DFT results

[DFT-r2SCAN] pyrite iron(II) disulfide (Pa-3): polycrystalline Poisson's ratio ν (Hill average) = 0.145, polycrystalline longitudinal elastic wave velocity vl = 8.309 km s⁻¹, transverse acoustic velocity vT in polycrystalline form = 5.353 km s⁻¹, θD from the mean sound velocity = 741.2 K; vs experimental value: Poisson's ratio = 0.15 (pyrite, isotropic polycrystalline average), longitudinal speed of sound = 8000 m/s (pyrite, average for the mineral), transverse speed of sound = 5.01 km/s (from the shear modulus and density), Debye temperature = 645 K (calorimetric, from T^3 region of heat capacity)